Calculations on Al5P2As2Sb (space group R3m) (at 1.5 GPa) with r2SCAN+SOC yield a cell volume per atom of 23 Å³ per atom.
With WC, we obtain for TaAu (space group Cmme) a lowest optical phonon frequency at Γ (imaginary shown as negative) of 58.92 cm^-1.
Calculations on NiPtAl2 (space group P4/mmm) (ε_[001] = -1.6%, uniaxial) with GAM yield a lowest optical phonon frequency at Γ (imaginary shown as negative) of 111.3 cm^-1.
With GGA-PBEsol, we obtain for CuHg2InSe4 (space group Cm) a ΔE_f of -0.3 eV atom⁻¹.
Calculations on KTlH2F4 (space group I422) with GGA-PBEsol (remark: without LO-TO splitting) yield a highest Γ-point phonon frequency of 1524 cm^-1.
Calculations on hexagonal InFeO3 (space group P63/mmc) (P = 12 GPa) with HSE12s (remark: not the ground state) yield a net magnetic moment μ of 1.0 μB/atom.
Calculations on Ag3TaS3Te (space group R3m) with r²SCAN yield a cell volume per atom of 29 Å³ per atom.
Calculations on BaScAgS2Se (space group Cmcm) (P = 2 GPa) with HSE yield a computed E_g (direct) of 2.088 eV.
With r²SCAN, we obtain for D03 Fe3Ge (ε_[111] = +2.4%, uniaxial) a lattice parameter a of 5.777 Å, a mass per unit volume of 8.279 g/cm³, an avg. NN distance r_NN of 2.484 Å, a shortest Fe–neighbor distance in the first coordination shell of 2.484 Å, a longest Fe–X distance (X = first-shell neighbor) of 2.554 Å and a mean strain normal to the load axis of -0.571 %. In experiments on Fe3Ge (Fm-3m), a = 5.77 Å (nanostructure, HAADF-STEM).
Calculations on Hf4AsGaN2 (space group P-6m2) (at the lattice parameters of Hf4AuGaN2) with HISS+SOC yield a density of electronic states g(E) within roughly 0.2 eV on either side of the Fermi level of 0.305 states/eV per atom.
With HSE, we obtain for K2AuH5 (space group I4mm) a computed band gap of 2.5 eV.
With GGA-PBEsol, we obtain for cubic magnesium peroxide (under biaxial strain of -3% in the (001) plane, other dimensions fixed) a computed E_g (direct) of 4.155 eV. Experiment gives MgO2 (Pa-3) an optical gap of 4.41 eV (nanostructure, UV-Vis absorption).
Calculations on InAlS3 (space group R3c) (ε_[0001] = -1.5%, uniaxial) with HSE yield a computed E_g (direct) of 2.797 eV.
Calculations on ScLiO2 (space group R-3m) with OFR2 yield a computed band gap of 3.8 eV.
With HISS, we obtain for Zr4RhCu (space group Cmmm) a cell volume per atom of 19 Å³ per atom.
Calculations on Ra2TeF2 (space group I4/mmm) with HSE yield a computed band gap of 3.3 eV.
Calculations on MgCd2ZnSe4 (space group P-42m) with PET-OMat-S (machine-learned potential) yield a lowest optical phonon frequency at Γ (imaginary shown as negative) of 44.12 cm^-1.
Calculations on ReFePd (space group P3m1) (on the lattice of ReFeNi) with r²SCAN yield a lowest optical phonon frequency at Γ (imaginary shown as negative) of 86.87 cm^-1.
Calculations on InAl3N2P2 (space group Cm) (at the lattice parameters of InAl3N2As2) with r2SCAN+SOC yield a density of electronic states g(E) within roughly 0.2 eV on either side of the Fermi level of 0.042 states/eV per atom.
With DFT-LDA, we obtain for Ni3Cu (space group I4/mmm) a net magnetic moment μ of 0.4 μB/atom.
Calculations on BeAl2Te4 (space group I-4) with DFT-LDA (remark: doubtful) yield an effective mass of electrons of 1.53 m₀.
Calculations on KAg2PO4 (space group I-42m) with SevenNet-l3i5 (machine-learned potential) yield a cell volume per atom of 15 Å³ per atom.
Calculations on bismuth-I with BEEF-vdW yield a cell volume per atom of 39 Å³ per atom. Experiment gives it a volume of 35.39 Å³/atom (diffraction).
Calculations on Cd2Sn2P3Sb (space group C2) with TASK yield a computed E_g (direct) of 0.916 eV.
With r²SCAN, we obtain for VCrIr3Mn3 (space group P-6m2) (-2% uniaxial strain along [11-20]) (remark: without LO-TO splitting) a highest Γ-point phonon frequency of 285 cm^-1.
With HSE, we obtain for Mo3W (space group Pm-3n) a ΔE_f of 0.1 eV atom⁻¹.
With PET-OMAD-S (machine-learned potential), we obtain for Na2InAlS4 (space group I-4) an elastic stiffness c44 of 16.70 GPa, a maximum zone-centre phonon frequency ω_max of the modelled cell of 436.5 cm^-1, a polycrystalline Poisson's ratio ν (Hill average) of 0.381, a longitudinal wave speed c_L in a polycrystal of 3.861 km/s, a transverse wave speed c_T in a polycrystalline solid of 1.691 km/s and a Debye temperature from elastic wave velocities of 196.4 K.
Calculations on MgLa2HfO6 (space group R-3) with WC yield a computed band gap of 4.3 eV.
With r²SCAN, we obtain for Ba2ScNaO4 (space group P4/mmm) a cell volume per atom of 19 Å³ per atom.
Calculations on V3Au5 (space group Amm2) with HSE (remark: doubtful) yield a ΔE_f of -0.2 eV atom⁻¹.
With GGA-PBEsol, we obtain for PrCrO3 (space group R-3c) a mass per unit volume of 7.155 g/cm³, an avg. NN distance r_NN of 2.030 Å, a lattice parameter a of 5.469 Å, a unit cell dimension c of 12.95 Å and an average distance from the Pr site to its 3 nearest neighbors of 2.329 Å. Measurements on PrCrO3 (perovskite, Pnma) find a density of 6.949 g/cm³ (from unit-cell volume).
With r²SCAN, we obtain for Sc2PBi (space group P63/mmc) (P = 0.5 GPa) a lattice parameter a of 3.914 Å, a unit cell dimension c of 13.56 Å, a mass per unit volume of 6.090 g/cm³, an avg. NN distance r_NN of 2.752 Å, a shortest Bi–neighbor distance in the first coordination shell of 2.995 Å and a longest Bi–X distance (X = first-shell neighbor) of 2.995 Å.